Computed values

Formula, Symmetry, System, Theory, Remark, Result, measured
NiCoHf3Si3, Amm2, -, SevenNet-0 (machine-learned potential), -, B0 171 GPa, -
tetragonal silver iodide, -, +3% (001) biaxial strain, PBE+D3(BJ), -, energy relative to the unstrained structure 2.923 meV/atom; mean in-plane stress (negative in compression) 0.501 GPa, -
Bi3Sr2K5, I4/mmm, -, MACE-MPA-0 (machine-learned potential), -, B0 14 GPa, -
ZrAlLaO5, Amm2, at 6 GPa, MS2, -, volume 14.6 A^3/atom, -
AsF5 (arsenic pentafluoride), I4/m, +0.8% (001) biaxial strain, PBE+D3, doubtful: it relaxed to a cell whose proportions differ from the given one's by over 8%, volume 12.5 A^3/atom, unstrained AsF5 (P63/mmc): volume 15.42 Å³/atom (diffraction)
SnMgO2, -, "sheet, +1% biaxial strain in its plane", PBE, doubtful, mh* (harmonic average over directions) 1.462 m0, -
SnTiBa2O6, Fm-3m, -, PBE, -, VRH Poisson's ratio 0.238; longitudinal acoustic velocity (polycrystalline average) 6.505 km/s; S-wave velocity of the polycrystalline material 3.815 km/s; Debye temperature ΘD from the average sound velocity 525.4 K, -
γ-TaNO, -, "ε_[001] = +0.8%, uniaxial", PBEsol, -, calculated minimum direct band gap 2.425 eV, "unstrained TaNO (C2/m): smallest direct gap 2.59 eV (powder, optical)"
GaSbSeTe2, -, nanosheet, PBE, doubtful, E_vac − E_CBM 4.96 eV, -
NbSnO4, Cmmm, at 3 GPa, vdW-DF2, -, volume 13.5 A^3/atom, -
Cr3Ta2CN4, P3m1, -, PBE, -, calculated density 10.33 g cm⁻³; average nearest-neighbour interatomic distance 2.093 angstrom; unit-cell edge length a 2.833 angstrom; c-axis length 13.55 angstrom; mean Cr-site bond distance (CN = 6) 2.070 angstrom, -
PdGd, Cmcm, "ε_[010] = -0.5%, uniaxial", PBEsol, -, magnetic moment 3.59 Bohr magnetons per atom, -
ordered HgS0.5Se0.5, P3m1, "ε_[0001] = +1%, uniaxial", PET-OMat-S (machine-learned potential), -, energy relative to the unstrained structure 0.529 meV/atom; σ_uniaxial (tensile > 0) 0.585 GPa, -
Rb2PdCl6 (rubidium hexachloropalladate), Fm-3m, in the Cs2PdCl6 lattice, PBE, doubtful, mh* (harmonic average over directions) 2.447 m0, -
TiSnSr2O6, P4/mmm, -, AM05+U, -, volume 12.8 A^3/atom, -
geikielite (MgTiO3), R-3, at 2.5 GPa, r²SCAN, doubtful, electron effective mass 4.01 m0, -
AgCo3Nb2, R-3m, "ε_[1-100] = -1.5%, uniaxial", PBE, -, volume 14.2 A^3/atom, -
Ba2FeTaO6 (barium iron tantalate), P4/mmm, +3% (001) biaxial strain, PBE, not the ground state, calculated Eg 0.00 eV, -
Hf2Ba2N3F3, P-4m2, -, PET-MAD-S 1.6+D3(BJ) (machine-learned potential), -, GH 73.91 GPa; Hill-averaged Young's modulus 186.2 GPa; elastic constant C11 249.0 GPa; elastic constant C12 79.99 GPa; elastic constant C13 68.95 GPa; elastic constant C33 229.1 GPa, -
CdMg5O6, Cm, -, PBEsol, -, unit-cell edge length a 10.60 angstrom; b lattice parameter 3.545 angstrom; c-axis length 7.547 angstrom; calculated density 3.866 g cm⁻³; average nearest-neighbour interatomic distance 2.034 angstrom; β (conventional cell) 90.84 °, -
Sb2Se3 (antimony selenide), -, nanosheet, PBEsol, -, average nearest-neighbour interatomic distance 2.815 angstrom; distance between the outermost atomic planes 6.842 angstrom; unit-cell edge length a 3.989 angstrom; average first-shell bond length around the Se site 2.871 angstrom, -
In6GaPAs6, R3m, -, PET-OMat-S (machine-learned potential), -, volume 28.4 A^3/atom, -
Zn2SSe, -, sheet, PET-OMat-S (machine-learned potential), without LO-TO splitting, highest phonon wavenumber at q = 0 (without LO–TO splitting) 267 cm^-1, -
ScLaSi2O7, C2, -, PBE, -, minimum first-shell distance around Sc 2.095 angstrom; maximum first-shell bond length around scandium 2.207 angstrom, -